{"formula": "Bi4P2S3", "sg": "P-3m1, no. 164", "xc": "LDA", "remark": "without LO-TO splitting", "highest phonon wavenumber at q = 0 (without LO–TO splitting) [cm^-1]": 269}
{"formula": "CdF2", "sg": "Pnma", "expt.": "CdF2 (Fm-3m): formation enthalpy = -700 kJ/mol, or -2.42 eV/atom (298 K, thermochemical tables)", "xc": "PBEsol", "ΔE_f [eV atom⁻¹]": -2.13}
{"formula": "ordered CdGe0.5Si0.5As2", "sg": "I-4, no. 82", "xc": "SOGGA", "cell volume per atom [Å3/atom]": 24.1}
{"formula": "ordered Sn0.25Si0.75", "sg": "R-3m, no. 166", "case": "(0001) plane strained biaxially by +3%, remaining dimensions unchanged", "xc": "rVV10", "calculated energy gap [eV]": 0.00}
{"formula": "ordered Cs0.25K0.25Rb0.5LiTe", "sg": "I4mm, no. 107", "case": "(001) plane strained biaxially by +1.5%, remaining dimensions unchanged", "xc": "PBEsol", "remark": "without LO-TO splitting", "highest phonon wavenumber at q = 0 (without LO–TO splitting) [cm^-1]": 311}
{"formula": "Ba2GaAl", "sg": "R3m", "case": "+1.5% biaxial strain in the (0001) plane", "xc": "HSE06", "E_strain [meV/atom]": 3.860, "⟨σ_∥⟩ (tension positive) [GPa]": 0.986}
{"formula": "Au3Sn", "sg": "Pmmn, no. 59", "xc": "PET-OMAD-S (machine-learned potential)", "remark": "without LO-TO splitting", "highest phonon wavenumber at q = 0 (without LO–TO splitting) [cm^-1]": 143}
{"formula": "Sc2Te4Ti", "sg": "Cmmm, no. 65", "xc": "HSE06", "calculated energy gap [eV]": 0.00}
{"formula": "As2F2HfO6", "sg": "P-3m1, no. 164", "xc": "r²SCAN+D3(BJ)", "cell volume per atom [Å3/atom]": 14.7}
{"formula": "NiZnGa", "sg": "Amm2", "xc": "HSE12s", "cell volume per atom [Å3/atom]": 14.9}
{"formula": "Ta4Pd", "sg": "Fmmm", "xc": "r2SCAN", "calculated energy gap [eV]": 0.00}
{"formula": "IrMnTaTi", "sg": "F-43m, no. 216", "xc": "AM05", "density of states within about 0.2 eV of the Fermi energy [states/eV per atom]": 1.100, "average v_F [10⁵ m/s]": 2.792, "spin polarization ratio near the Fermi energy [%]": 24.12, "highest spin magnetic moment among all atomic sites [μB]": 0.281}